Calculated properties

rVV10 predicts that SbBN2 [P-6m2] has a near-Fermi-level density of states (DOS, window half-width ≈ 0.2 eV) of 0.428 states/eV per atom and a Fermi-surface average of v$_F$ of 3.634 10⁵ m/s. PBE gives α-alane (AlH$_3$) (-2% [0001] uniaxial strain) a conduction-band effective mass of 0.31 m0. mBJ predicts that indium gallium arsenide (In$_2$GaAs$_3$) [No. 44] ((001)-plane biaxial strain: -1%) has a calculated bandgap energy of 0.5 eV. optB88-vdW gives CuSb2GaTe5 [P3m1] (+3.6% biaxial strain in the (0001) plane, other dimensions held) a near-Fermi-level density of states (DOS, window half-width ≈ 0.2 eV) of 0.346 states/eV per atom. MACE-MPA-0 (machine-learned potential) predicts that La2ScGaO6 [P4/mmm] (remark: without LO-TO splitting) has a highest-frequency Γ mode without LO–TO splitting of 711 cm^-1. PBE gives L12 Pt$_3$In a near-Fermi-level density of states (DOS, window half-width ≈ 0.2 eV) of 0.782 states/eV per atom and a Fermi-surface average of v$_F$ of 3.788 10⁵ m/s. LDA+U gives lithium ruthenium palladium oxide (Li$_3$Ru$_3$PdO$_8$) [No. 166] (with the lattice vectors of Li$_3$Fe$_3$PdO$_8$) (remark: doubtful: differences from other cells or methods may come from unequal k-meshes, smearings or other settings) a near-Fermi-level density of states (DOS, window half-width ≈ 0.4 eV) of 0.481 states/eV per atom, a spin polarization ratio near the Fermi energy of -34.29 % and a maximum site-projected spin moment of 0.888 μB. PBEsol predicts that BiGeSbTe4 [No. 160] has a formation enthalpy of 0.0 eV/atom. r2SCAN predicts that C40 VSi$_2$ (-0.8% [11$\bar{2}$0] uniaxial strain) has a V/N of 12 Å^3/atom. Measurements on unstrained VSi2 (P6422) find a volume of 12.82 Å³/atom (diffraction). PBE predicts that ordered Al$_{0.25}$In$_{0.75}$As [No. 215] has a theoretical density of 4.996 g/cm³, a mean NN distance of 2.569 Å, a cell length a of 6.065 Å and a mean distance d$_{avg}$ of the 4 nearest atoms from the As site of 2.628 Å. PET-OMAD-S (machine-learned potential) gives titanium niobium nitride (Ti$_4$NbN$_5$) [No. 12] (-1% [100] uniaxial strain) a strain energy of 0.913 meV per atom and a uniaxial tensile stress (negative in compression) of -3.062 GPa. PBEsol gives the Mn-Fe-Pt-Ni compound MnFePtNi$_9$ [No. 156] ((0001)-plane biaxial strain: -2.4%) a near-Fermi-level density of states (DOS, window half-width ≈ 0.4 eV) of 1.110 states/eV per atom, a spin polarization ratio near the Fermi energy of -33.12 %, a maximum site-projected spin moment of 3.214 μB, a strain energy of 20.43 meV per atom and an average in-plane stress (tensile positive) of -12.92 GPa.